Within HSE06 hybrid DFT, monoclinic Ta4W3Mo4 (space group C2/m) (remark: doubtful: it includes the strain energy of another functional's geometry) is found to have an E_form of -0.1 eV atom⁻¹. Within MACE-MPA-0 (machine-learned potential), Ta2Co6B (space group Fm-3m) is found to have an E_form of -0.3 eV atom⁻¹. Within HSE06 hybrid DFT, tetragonal Pt2Au (space group I4/mmm) (remark: doubtful: it includes the strain energy of another functional's geometry) is found to have an E_form of 0.0 eV atom⁻¹. orthorhombic MgGa (space group Cmcm) was studied in TM (remark: doubtful: it includes the strain energy of another functional's geometry), where its E_form equals -0.1 eV atom⁻¹. Experiment gives MgGa (I41/a) a formation enthalpy of -26 kJ/mol (referred to solid Mg and solid Ga). Within PET-OMAD-S (machine-learned potential), trigonal BeZn2SeTe2 (space group P3m1) is found to have an E_form of -0.5 eV atom⁻¹. wolframite-type FeVO4 (space group P2/c) was studied in DFT-LDA (remark: not the ground state; doubtful: it includes the strain energy of another functional's geometry), where its E_form equals -2.1 eV atom⁻¹. Experimentally, FeVO4 (P-1) has a formation enthalpy of -277.72 kcal/mol (298 K). Within r2SCAN meta-GGA, rhombohedral Ba2Pt (space group R-3m) is found to have an E_form of -0.7 eV atom⁻¹. hexagonal W3PN2 (space group P-62c) was studied in RPA@r2SCAN, where its E_form equals 0.1 eV atom⁻¹. Within DFT (PBEsol), monoclinic Pb4CdSe2STe2 (space group Cm) is found to have an E_form of -0.4 eV atom⁻¹. monoclinic Ti4MoBi (space group C2/m) was studied in HSE06 hybrid DFT (remark: doubtful: it includes the strain energy of another functional's geometry), where its E_form equals -0.2 eV atom⁻¹. ScZr2Zn3 (space group P4/mmm) was studied in DFT (PBEsol), where its E_form equals -0.3 eV atom⁻¹. Within DFT (PBEsol), Tl2VCl3F3 (space group Fmm2) is found to have an E_form of -1.8 eV atom⁻¹. monoclinic Zn7S5Te2 (space group Cm) was studied in r2SCAN meta-GGA, where its E_form equals -0.8 eV atom⁻¹. orthorhombic Bi2WO6 (space group Aea2) was studied in DFT-LDA (remark: doubtful: it includes the strain energy of another functional's geometry), where its E_form equals -2.0 eV atom⁻¹. Experimentally, Bi2WO6 (Pca21) has a formation enthalpy of -1441 kJ/mol (oxide-melt solution calorimetry). Within r2SCAN meta-GGA, orthorhombic Cu2BSe3 (space group Cmc21) is found to have an E_form of -0.2 eV atom⁻¹. monoclinic Hg4TeSO8 (space group P2) was studied in DFT (PBEsol) (remark: doubtful: it includes the strain energy of another functional's geometry), where its E_form equals -0.7 eV atom⁻¹.